Computed values

In experiments on Na2In2SiS6 (Cc), the band gap is 3.27 eV (monoclinic). At the HSE06+D3 level, Na2In2SiS6 (Cc) shows a calculated band gap of 3.50 eV.

According to CAM-B3LYP, K3CdB5O10 (P2_1/c) (on the r2SCAN structure) has a calculated band gap of 8.78 eV.

In the lab, Cs2TeBr6 (Fm-3m) shows an optical gap of 2.68 eV (powder, UV-visible absorption). At the HSE06 level, vacancy-ordered double perovskite Cs2TeBr6 (Fm-3m) shows a calculated band gap of 2.79 eV.

At the r2SCAN0 level, RbY(TeO3)2 (Pnma) shows a calculated band gap of 5.32 eV.

When TlGaSe2 (C2/c) is measured, the band gap is 1.93 eV (indirect). According to r2SCAN0, monoclinic thallium gallium diselenide has a calculated band gap of 2.88 eV.

Measurements on TiTe2 (P-3m1) find a band gap of 0 eV (metallic, no gap). At the HSE06 with spin-orbit coupling level, CdI2-type titanium ditelluride (on the r2SCAN+rVV10 structure) shows a calculated band gap of 0.00 eV.

Measurements on AgBr (Fm-3m) find a band gap of 2.5 eV (powder, UV-vis diffuse reflectance). According to PBEsol, rock-salt AgBr (Fm-3m) has a calculated band gap of 0.50 eV.

Experimentally, Y2O3 (Ia-3) has a band gap of 5.6 eV (approximate). At the r2SCANh level, cubic yttrium oxide (Ia-3) shows a calculated band gap of 5.48 eV.

At the HSE06, corrected for spin-orbit coupling level, cubic thallium manganese chloride shows a calculated band gap of 4.80 eV.

In the lab, Na2In2GeSe6 (Cc) shows an optical gap of 2.47 eV (at an unstated temperature). According to G0W0@r2SCAN, plus r2SCAN's shift by spin-orbit coupling, Na2In2GeSe6 (Cc) (on the r2SCAN+rVV10 structure) has a calculated band gap of 2.94 eV.

In experiments on MnO (Fm-3m), the band gap is 3.6 eV (298 K). According to G0W0@r2SCAN with spin-orbit coupling, rock-salt manganese(II) oxide (Fm-3m) (on the r2SCAN+U structure) has a calculated band gap of 2.81 eV.

According to B3LYP, Ba6BiB3S12 (P2_1/c) (on the r2SCAN+rVV10 structure) (remark: it relaxed far from the starting structure) has a calculated band gap of 3.91 eV.